Calculated properties

DFT-r2SCAN run on Ta (space group Im-3m), +4.5% shear strain between [110] and [001] finished: calculated band gap = 0.00 eV [observed: unstrained Ta (Im-3m): band gap = 0 eV (a metal, no gap)]
DFT-r2SCAN run on Ba1 Bi1 O6 Sr1 Ta1 (space group R3) finished: ⟨ε∞⟩ = 4.988, long-wavelength index of refraction (isotropic average) = 2.233, optical birefringence (extraordinary minus ordinary) = -0.045
DFT-PBEsol run on B1 Na1 S4 Si1 (space group I-4) finished: bulk modulus B = 44 GPa
DFT-r2SCAN run on Cu1 Hf4 N2 Zn1 (space group P-6m2) finished: ΔEf = -0.97 eV per atom